Computed values

r²SCAN+rVV10 run on bct Sn (space group I4/mmm) finished: mean density of states in a window of roughly ±0.4 eV centred on EF = 0.507 states/eV per atom
LDA run on cubic VW (space group Pm-3m) finished: mean density of states in a window of roughly ±0.4 eV centred on EF = 0.828 states/eV per atom, ΔH_mix from the Im-3m end members V and W = -82.41 meV atom⁻¹
PBE+SOC run on rock-salt TiC (space group Fm-3m) finished: mean density of states in a window of roughly ±0.4 eV centred on EF = 0.159 states/eV per atom
PBEsol run on trigonal Ni2RuGa3 (space group P-3m1) finished: mean density of states in a window of roughly ±0.4 eV centred on EF = 0.546 states/eV per atom, highest phonon frequency at q = 0 for the cell used in the calculation = 253.1 cm⁻¹
PBE run on tetragonal MgPbS2 (space group P4/mmm) finished: mean density of states in a window of roughly ±0.4 eV centred on EF = 0.034 states/eV per atom
PBEsol run on cubic Zn4Te3O (space group P-43m) (remark: doubtful) finished: mean density of states in a window of roughly ±0.4 eV centred on EF = 0.153 states/eV per atom
WC run on tetragonal HfZrN2 (space group P4/mmm) finished: mean density of states in a window of roughly ±0.4 eV centred on EF = 0.316 states/eV per atom
vdW-DF-cx run on Ta3Sb (space group Pm-3n) finished: mean density of states in a window of roughly ±0.4 eV centred on EF = 0.515 states/eV per atom
vdW-DF run on B2 TiRu (space group Pm-3m) finished: mean density of states in a window of roughly ±0.4 eV centred on EF = 0.327 states/eV per atom
PBEsol run on C14 SrMg2 (space group P63/mmc) finished: mean density of states in a window of roughly ±0.4 eV centred on EF = 0.737 states/eV per atom, Hill shear modulus = 17.51 GPa, VRH Young's modulus = 43.27 GPa, elastic stiffness coefficient c11 = 49.86 GPa, elastic stiffness coefficient c12 = 15.56 GPa, elastic stiffness coefficient c13 = 14.55 GPa
LDA run on hexagonal Mg3ScB8 (space group P6/mmm) finished: mean density of states in a window of roughly ±0.4 eV centred on EF = 0.170 states/eV per atom
r2SCAN run on bcc Ta finished: mean density of states in a window of roughly ±0.4 eV centred on EF = 1.236 states/eV per atom, Drude plasma energy ħω_p averaged over directions = 8.870 eV, ρ0λ averaged over transport directions = 4.322 10⁻¹⁶ Ω m²; vs measured: plasma energy 7.2 eV (295 K, Drude fit)
r2SCAN run on cubic Al3In (space group Pm-3m) finished: mean density of states in a window of roughly ±0.4 eV centred on EF = 0.420 states/eV per atom
MS2 run on fluorite-type NbH2 (space group Fm-3m) finished: mean density of states in a window of roughly ±0.4 eV centred on EF = 0.366 states/eV per atom
PBEsol run on cubic Y2ZnHg (space group Fm-3m) (remark: doubtful: the average over energy may be far from the value at the Fermi level itself, and can even change the other way) finished: mean density of states in a window of roughly ±0.4 eV centred on EF = 0.935 states/eV per atom
PBEsol run on B2 ScZn (space group Pm-3m) finished: mean density of states in a window of roughly ±0.4 eV centred on EF = 0.866 states/eV per atom, Hill shear modulus = 47.45 GPa, VRH Young's modulus = 119.7 GPa, elastic stiffness coefficient c11 = 116.7 GPa, elastic stiffness coefficient c12 = 67.02 GPa, elastic stiffness coefficient c44 = 73.04 GPa